DFT results

DFT (PBEsol) run on ordered Ta0.5Nb0.5P (space group P4/mmm, No. 123) finished: DOS within ~0.2 eV of EF = 0.693 states/eV per atom, VRH shear modulus G = 87.63 GPa, Young's modulus E in the Hill approximation = 228.2 GPa, C11 = 307.7 GPa, C12 = 216.1 GPa, C13 = 51.96 GPa
DFT (PBEsol) run on PdAuCu6 (space group Fm-3m, No. 225) finished: theoretical density = 11.36 g cm⁻³, average nearest-neighbor distance = 2.605 angstrom, unit-cell parameter a = 7.369 angstrom, Au–neighbour distance averaged over the 12 closest atoms = 2.605 angstrom, Pd–neighbour distance averaged over the 12 closest atoms = 2.605 angstrom
PET-OMAD-S (machine-learned potential) run on ordered ZnTe0.25S0.75 (space group P-43m, No. 215) finished: polycrystalline transverse sound velocity = 2.476 km/s, Debye temperature from elastic wave velocities = 297.6 K
DFT (PBEsol) run on BeMoO4 (space group F-43m) finished: lowest Γ-point phonon frequency excluding acoustic modes (imaginary reported as negative) = 27.36 1/cm, one-third of the trace of the high-frequency dielectric tensor = 2.598, n∞ (orientational average) = 1.612, birefringence (ne − no) = 0.000
DFT-LDA run on ordered Hf0.5Ti0.5Ge (space group P4/mmm, No. 123) finished: heat of formation = -0.58 eV atom⁻¹
PBE+D3(BJ) run on BaMg2P2 (space group P-3m1, No. 164) finished: atomic volume = 24.4 Å^3/atom
PET-MAD-S 1.6+D3(BJ) (machine-learned potential) run on hexagonal Li3P (space group P63/mmc), -1% biaxial strain in the (11-20) plane finished: atomic volume = 13.9 Å^3/atom [measured: unstrained Li3P (P63/mmc): volume 14.63 Å³/atom (167 K, diffraction)]
rev-vdW-DF2 run on β-cristobalite-type GeO2 (space group I-42d) finished: atomic volume = 16.0 Å^3/atom [measured: GeO2 (P42/mnm): volume 9.21 Å³/atom (diffraction)]
PET-OMat-S (machine-learned potential) run on ordered Mg0.5Zn0.5O (space group R3m, No. 160), +1.5% uniaxial strain along [11-20] finished: strain energy = 1.086 meV/atom, σ (uniaxial, tension positive) = 1.891 GPa
DFT-LDA run on Mo (space group Im-3m) finished: atomic volume = 15.1 Å^3/atom [measured: volume 15.59 Å³/atom (diffraction)]
DFT (PBE) run on ordered PbTe0.25S0.75 (space group Pm-3m, No. 221) finished: atomic volume = 29.5 Å^3/atom
revTPSS run on ordered InP0.75Sb0.25 (space group I-42m, No. 121) finished: me* = 0.03 m₀
DFT-LDA run on SrCu2Se2 (space group I4/mmm) finished: heat of formation = -0.85 eV atom⁻¹
DFT-LDA run on wurtzite BeO (space group P6_3mc, No. 186) finished: reciprocal of the direction-averaged inverse hole effective mass = 1.042 m₀
DFT (PBEsol) run on InAl2P2Sb (space group I-4m2, No. 119) finished: reciprocal of the direction-averaged inverse hole effective mass = 0.207 m₀, VRH shear modulus G = 34.81 GPa, Young's modulus E in the Hill approximation = 89.07 GPa, C11 = 121.8 GPa, C12 = 28.96 GPa
DFT (PBEsol) run on Ta2Mo2CN (space group I-4m2, No. 119) finished: B0 = 283 GPa